Computed values

CoBi3 (P21/c, monoclinic), (031) slab by r2SCAN+rVV10 -> E_vac − EF 3.95 eV
Ca2SnS4 (Fd-3m, cubic) by DD-r2SCANH with spin-orbit coupling -> offset of the lowest direct gap above the band gap computed with DD-r²SCANH 0.00 eV
Mn6RuSn (Fm-3m, cubic) by DFT (r2SCAN) (remark: the magnetic order is undecided) -> magnetic moment 0.00 Bohr magnetons per atom
Ga2SiN3 (Cm, monoclinic) by DFT (r2SCAN) -> calculated smallest direct gap 2.44 eV
BiGeRuO7 (C2, monoclinic) by r2SCAN+rVV10 (remark: the magnetic order is undecided) -> largest site-resolved magnetic moment 1.06 μ_B, net magnetization 0.19 T, unsigned degree of spin polarisation at EF 100 %
alpha-SrCr2O4 by r2SCAN+U -> volume per atom 12.6 Å³ per atom [measured: volume = 12.51 Å³/atom (diffraction)]
Sr2SnWO6 (P-3, trigonal) by DFT (r2SCAN) -> formation energy -2.59 eV atom⁻¹
GeWO5 (P-1, triclinic) by r2SCAN+rVV10 -> density 7.51 g cm⁻³, energy above the convex hull of competing phases 40 meV per atom, cohesive energy per atom 5.92 eV atom⁻¹
Si3B22C4 (P1, triclinic) by diffusion Monte Carlo on cohesion (with LDA's fixed nodes, against r2SCAN) -> DMC correction to E_coh -0.14 eV atom⁻¹
Ba4FeNbO8 (P21/c, monoclinic), (101) slab by r2SCAN+U -> surface energy γ 0.69 J m-2
K2AgVS4 (Fddd) by hybrid DFT (HSE06) -> calculated smallest direct gap 2.48 eV, density 2.80 g cm⁻³, energy above the convex hull of competing phases -9 meV per atom
Nb12MnIr3 (Fm-3, cubic), double counting: fixed, bands: r2scan, kelvin: 600 by r2SCAN+DMFT at 600 K with a fixed double counting -> proportion of states on the magnetic ions at the poorer edge of the DMFT band gap, defined as 0 if the gap is absent or set by a broad band 0.00 %
RbPbCl3 (P4/nmm, tetragonal) by r2SCAN+rVV10 -> density 4.57 g cm⁻³, energy above the convex hull of competing phases 109 meV per atom, cohesive energy per atom 3.28 eV atom⁻¹
MnZn2As2 (R-3m, rhombohedral) by DFT (r2SCAN) -> density 5.98 g cm⁻³, energy above the convex hull of competing phases 41 meV per atom, cohesive energy per atom 2.63 eV atom⁻¹, DOS(EF) 0.05 per eV per atom
InBS3 (C2/c, monoclinic) by r2SCAN+rVV10 -> calculated electronic band gap 1.64 eV
Cr2Si (P42/mmc, tetragonal) by DFT (r2SCAN) -> magnetic moment 0.00 Bohr magnetons per atom
W2FeSn (Pmmm, orthorhombic) by DFT (r2SCAN) -> volume per atom 18.0 Å³ per atom
NiPo (P4/nmm, tetragonal) by r2SCAN+rVV10 -> density 9.89 g cm⁻³, cohesive energy per atom 3.62 eV atom⁻¹, DOS(EF) 0.60 per eV per atom
Cu2Ga2TaSe5 (Pm, monoclinic) by r2SCAN+rVV10 -> magnetic moment 0.00 Bohr magnetons per atom
Nb3Pd (Pm-3n) by PBEsol with the coupling to phonons -> linear specific heat coefficient 30.89 mJ/(mol K²)
Ir2MnGa (R-3m, rhombohedral) by DFT (r2SCAN) -> density 14.95 g cm⁻³, energy above the convex hull of competing phases 182 meV per atom, cohesive energy per atom 5.40 eV atom⁻¹, DOS(EF) 0.50 per eV per atom
CsCoO2 (I-42d) by hybrid DFT (HSE06) -> calculated electronic band gap 2.88 eV
Fe5B2P (I4/mcm, tetragonal) by DFT (r2SCAN) -> volume per atom 9.7 Å³ per atom [measured: volume = 9.70 Å³/atom (diffraction)]
VCo3Zn2 (P-3m1, trigonal) by DFT (r2SCAN) -> modulus of rigidity (G) 87 GPa, Young's modulus of elasticity 222 GPa
Y2Ni2O5 (Pmc21, orthorhombic) by r2SCAN+U -> formation energy -2.65 eV atom⁻¹
RuNb2O6 (P21) by DFT (r2SCAN) -> volume per atom 11.1 Å³ per atom
SrRh2Ge4 (Pnma, orthorhombic) by DFT (r2SCAN) -> magnetic moment 0.00 Bohr magnetons per atom
KNi6O12 (I4/m, tetragonal) by DFT (r2SCAN) -> density 5.08 g cm⁻³, energy above the convex hull of competing phases 5 meV per atom, cohesive energy per atom 4.36 eV atom⁻¹, DOS(EF) 0.38 per eV per atom
AgCuSb2Te2S2 (Cmc21, orthorhombic) by vdW-DF3-opt2 -> density 6.05 g cm⁻³, energy above the convex hull of competing phases 57 meV per atom
Ag2CdGeO4 (C2/m, monoclinic) by DFT (r2SCAN) -> density 7.17 g cm⁻³, energy above the convex hull of competing phases 42 meV per atom, cohesive energy per atom 3.80 eV atom⁻¹
Zr3TaMo2B2N4 (Amm2, orthorhombic) by DFT (r2SCAN) -> magnetic moment 0.00 Bohr magnetons per atom
GaF (P4/nmm, tetragonal) by r2SCAN+U -> magnetic moment 0.00 Bohr magnetons per atom